Simulation summary

With r2SCAN+D3(BJ), we obtain for C₁₀H₈Br₂Cl₂N₂Pt (P1̄) a longest C–neighbour distance in the first coordination sphere of 1.386 angstrom.
Calculations on Mn1 O1 (R3̄m) (-2.4% (0001) biaxial strain) with MACE-MPA-0 (machine-learned potential) yield a V/N of 11.3 Å³/atom. Experiment gives unstrained Mn1 O1 (Fm-3m) a volume of 10.98 Å³/atom (diffraction).
Calculations on Zr2Ge (P4/nmm) with HSE yield a calculated bandgap of 0.00 eV.
Calculations on ordered In₀.₅Ga₀.₅Sb (P4/mmm) with r²SCAN yield a V/N of 26.1 Å³/atom.
With DFT-LDA, we obtain for BaV5O8 (P4/m) (remark: doubtful: it includes the strain energy of another functional's geometry) a formation enthalpy of -2.77 eV per atom.
With r²SCAN, we obtain for MoFe2Ge (Ama2) a formation enthalpy of 0.09 eV per atom.
Calculations on CH₆BF₄N₃ (R3m) (under 2 GPa) with rVV10 (remark: doubtful) yield an effective mass of electrons of 2.24 m₀.
Calculations on Nb3 Ni2 (P6₃/mmc) with r2SCAN+rVV10 yield a calculated bandgap of 0.00 eV.
With r²SCAN, we obtain for Ge2 O6 Ti1 (P3̄1m) an effective mass of electrons of 1.32 m₀.
Calculations on Cu7 Ge1 (Fm3̄m) with rSCAN (remark: doubtful) yield a D(E) averaged from about 0.2 eV below to about 0.2 eV above EF of 0.266 states/eV per atom.
Calculations on PbSi3 (P3m1) with PET-OMat-S (machine-learned potential) yield a V/N of 25.1 Å³/atom.
Calculations on Mg2 Y3 (P4/mmm) (under 3 GPa) with GGA-PBEsol yield a D(E) averaged from about 0.2 eV below to about 0.2 eV above EF of 1.216 states/eV per atom.
Calculations on Ga1 Mn1 Sc2 (P4/mmm) with GGA-PBEsol yield a V/N of 16.9 Å³/atom.
Calculations on ordered GaP₀.₅As₀.₂₅Sb₀.₂₅ (P3m1) (+1.5% (0001) biaxial strain) with r2SCANh yield a calculated bandgap of 0.30 eV.
Calculations on N4 Nb1 Zr4 (I4/m) with MACE-MPA-0 (machine-learned potential) yield a V/N of 13.1 Å³/atom.
Calculations on Li3AuTe2 (I4132) with SevenNet-0 (machine-learned potential) yield a lowest zone-centre optic mode frequency (negative when imaginary) of 20.53 cm-1.